Simulation summary

According to DFT (PBEsol), gamma-nickel has a second-order elastic constant C12 of 183.3 GPa, a second-order elastic constant C44 of 146.5 GPa and a highest spin moment of any atom of 0.591 μB. Experimentally, it has a C12 of 150.8 GPa (fcc, 0 K), a C44 of 124.7 GPa (single crystal, 293 K, adiabatic) and an ordered moment of 0.6 μB (for Ni, reduced to saturation at 0 K).
According to DFT (PBE), fcc elemental iron (Fm3̄m) (remark: not the ground state) has a second-order elastic constant C12 of 149.3 GPa, a second-order elastic constant C44 of 182.4 GPa, a highest spin moment of any atom of 1.014 μB, a νH of 0.230, a polycrystalline longitudinal elastic wave velocity vl of 6.721 km/s and an aggregate shear-wave velocity VS of 3.981 km/s. Experimentally, Fe (Fm-3m) has a C12 of 122 GPa (γ (fcc), single crystal, 1428 K, adiabatic, approximate), a C44 of 77 GPa (γ (fcc), single crystal, 1428 K, adiabatic, approximate) and an ordered moment of 0.7 μB (fcc, for Fe, metastable fcc phase). Experimentally, Fe (Im-3m) has a Poisson's ratio of 0.29 (Armco iron) and a longitudinal speed of sound of 5.85 km/s (plate (bulk) velocity). Experimentally, Fe (phase not stated) has a transverse speed of sound of 3240 m/s (Armco iron (commercially pure)).